Simulation summary

Q: What does PET-OMAD-S (machine-learned potential) give for Pb2Sn4Te3Se3 (C2/m, monoclinic)?
A: The volume is 29.4 Å³ per atom.

Q: What does PBEsol+D3(BJ) give for Ag2HgBr2I2 (P1, triclinic)?
A: The mean electron effective mass is 0.23 electron masses.

As measured, GeO2 (rutile, P42/mnm) has a band gap of 4.6 eV.
Task: estimate the HSE06 hybrid DFT result for β-cristobalite-type GeO2 (I-42d, tetragonal).
Answer: calculated band gap 5.74 eV

Q: What does DFT (PBEsol) give for BaPd2Ag4 (I4/mmm, tetragonal)?
A: The density of states within about 0.2 eV of the Fermi level is 0.339 states/eV per atom, the shear modulus (Hill average) is 29.41 GPa, the Young's modulus (Hill average) is 79.99 GPa, the elastic constant C11 is 123.0 GPa, the elastic constant C12 is 101.6 GPa and the elastic constant C13 is 59.78 GPa.

Task: estimate the HSE06 hybrid DFT result for SrMg4Sc (F-43m, cubic) (uniaxial strain ∥ [110]: +2.4%, transverse dimensions constant).
Answer: lowest optical phonon at the zone centre (negative if imaginary) 107.0 cm⁻¹

Q: What does evGW0@r²SCAN give for Zr2TiHfO8 (C222, orthorhombic)?
A: The calculated smallest direct gap is 5.400 eV.

Task: estimate the SCAN result for Mg2Pt6C (Fm-3m, cubic).
Answer: volume 14.1 Å³ per atom

Experiment gives unstrained PbTiO3 (P4mm) a volume of 12.62 Å³/atom (298 K, diffraction).
Q: What does PET-OMAD-S (machine-learned potential) give for PbTiO3 (P21/m, monoclinic) (biaxially strained by +3% in the (100) plane)?
A: The volume is 15.8 Å³ per atom.

Task: estimate the r²SCAN+SOC result for K2PbI4 (C2/m) (remark: doubtful: it includes the strain energy of another functional's geometry).
Answer: formation energy -1.37 eV per atom

Task: estimate the r2SCAN meta-GGA result for K4CdAs2 (R-3m) (at 6 GPa) (remark: doubtful).
Answer: hole mass (harmonic mean over directions) 2.163 m_e

Q: What does optB88-vdW give for VCu (P21/m, monoclinic) (remark: doubtful)?
A: The mean Fermi velocity is 2.912 10⁵ m/s.

Q: What does HSE06 hybrid DFT give for BaSr3Te4 (P4/mmm)?
A: The calculated smallest direct gap is 2.391 eV.

Q: What does DFT (PBEsol) give for Lu3C2 (P-3m1)?
A: The elastic constant C33 is 80.50 GPa, the elastic constant C44 is 14.56 GPa, the Poisson's ratio (Hill average) is 0.258, the longitudinal speed of sound in a polycrystal is 3.316 km/s, the transverse speed of sound in a polycrystal is 1.894 km/s and the elastic Debye temperature is 238.1 K.

Task: estimate the r²SCAN+D3(BJ) result for RhAlI6 (C2).
Answer: volume 34.1 Å³ per atom

Experiment gives Nb3Si (Pm-3n) a band gap of 0 eV (a metal, no gap).
Q: What does MS2 give for A15 Nb3Si?
A: The calculated band gap is 0.00 eV.

Q: What does PBEsol+D3(BJ) give for Mg3CdSTe3 (R3m, rhombohedral)?
A: The lowest optical phonon at the zone centre (negative if imaginary) is 38.37 cm⁻¹.

Task: estimate the optB86b-vdW result for Sc3InS (Pm-3m, cubic).
Answer: volume 22.0 Å³ per atom

Task: estimate the r2SCAN meta-GGA result for Li3LuBr6 (R3) (remark: without LO-TO splitting).
Answer: highest zone-center phonon frequency 262 cm⁻¹

Task: estimate the r2SCAN meta-GGA result for CaAg2Ge2 (I4/mmm) (-1% uniaxial strain along [110]).
Answer: density of states within about 0.2 eV of the Fermi level 0.285 states/eV per atom, energy relative to the unstrained cell 0.420 meV/atom and uniaxial stress, positive in tension -0.716 GPa

Task: estimate the OFR2 result for NbRhSn (F-43m) (+1.5% uniaxial strain along [111], other dimensions held).
Answer: energy relative to the unstrained cell 3.187 meV/atom and uniaxial stress, positive in tension 3.810 GPa

Task: estimate the MS2 result for W3Ir5 (Amm2, orthorhombic).
Answer: density of states within about 0.2 eV of the Fermi level 0.549 states/eV per atom

Q: What does rVV10 give for TiAs2S6 (R3) (-0.75% biaxial strain in the (0001) plane)?
A: The energy relative to the unstrained cell is 0.633 meV/atom and the mean in-plane stress, positive in tension is -0.561 GPa.

Task: estimate the r2SCAN meta-GGA result for NbWMo4 (Cmm2, orthorhombic).
Answer: lowest optical phonon at the zone centre (negative if imaginary) 68.37 cm⁻¹

Q: What does r²SCAN+D3(BJ)-ATM give for LaHfNbO6 (P-31c, trigonal)?
A: The static dielectric constant is 28.3.

In the lab, SiS2 (Ibam) shows a formation enthalpy of -250.6 kJ/mol, or -0.8658 eV/atom (298 K).
Q: What does PET-OMAD-S (machine-learned potential) give for tetragonal SiS2?
A: The formation energy is -0.66 eV per atom.

Task: estimate the M06-HF result for InGa2AlP4 (P-4m2, tetragonal).
Answer: calculated band gap 5.95 eV

Q: What does DFT (PBEsol) give for Na2ZnGeSe4 (Pc, monoclinic)?
A: The static dielectric constant is 11.0.

Task: estimate the PBE0@PBE result for CdZn2S3 (P3m1, trigonal) (biaxially strained by +1.6% in the (11-20) plane).
Answer: calculated smallest direct gap 3.128 eV

Task: estimate the HSE06 hybrid DFT result for Mg2CoZn3 (R-3m, rhombohedral).
Answer: calculated band gap 0.00 eV

Task: estimate the DFT (PBEsol) result for Ga2Se2Te (I41md) (+1.5% biaxial strain in the (100) plane).
Answer: calculated band gap 1.57 eV

Task: estimate the HSE06 hybrid DFT result for Al2NP (Pmc21, orthorhombic) (biaxially strained by -2% in the (010) plane).
Answer: calculated smallest direct gap 1.452 eV

Task: estimate the DFT (PBEsol) result for ScWN3 (P21/m, monoclinic).
Answer: shear modulus (Hill average) 57.38 GPa, Young's modulus (Hill average) 151.5 GPa, Poisson's ratio (Hill average) 0.320, longitudinal speed of sound in a polycrystal 5.748 km/s, transverse speed of sound in a polycrystal 2.955 km/s and elastic Debye temperature 411.9 K